{"formula": "CaRu2P2", "sg": "I4/mmm", "xc": "PBEsol", "D(E) averaged from about 0.2 eV below to about 0.2 eV above E_F [states/eV per atom]": 0.286}
{"formula": "SrLiAs", "sg": "P63/mmc", "xc": "HSE06", "elastic tensor component C13 [GPa]": 21.40, "elastic tensor component C33 [GPa]": 67.80, "elastic tensor component C44 [GPa]": 36.17, "Poisson's ratio (Voigt–Reuss–Hill average)": 0.171, "aggregate compressional wave velocity V_P [km/s]": 4.784, "polycrystalline shear wave velocity [km/s]": 3.013}
{"formula": "Na4SeS3", "sg": "P3m1", "xc": "SOGGA11-X", "calculated electronic band gap [eV]": 4.0}
{"formula": "Mg2Cd3S5", "sg": "R-3m", "case": "+2% biaxial strain in the (10-10) plane", "xc": "PBEsol", "remark": "doubtful", "average ε_∞": 7.593, "isotropically averaged refractive index n(λ → ∞)": 2.756}
{"formula": "TiMoCN", "sg": "P-6", "case": "on the lattice of ZrMoCN", "xc": "r2SCAN+SOC", "D(E) averaged from about 0.4 eV below to about 0.4 eV above E_F [states/eV per atom]": 0.450}
{"formula": "Ga2Te5", "sg": "I4/m", "xc": "r2SCAN", "calculated minimum vertical band gap [eV]": 1.361, "measured": "Ga2Te5 (I4/m): smallest direct gap = 1.36 eV (film, optical absorption corrected for scattering)"}
{"formula": "Cs2POF5", "sg": "I4mm", "xc": "SevenNet-l3i5 (machine-learned potential)", "remark": "without LO-TO splitting", "highest Γ-point phonon frequency [cm-1]": 1010}
{"formula": "Sr2PtTeO6", "sg": "C2/m", "xc": "r2SCAN", "average nearest-neighbor distance at the 4-coordinate Pt site [angstrom]": 2.018}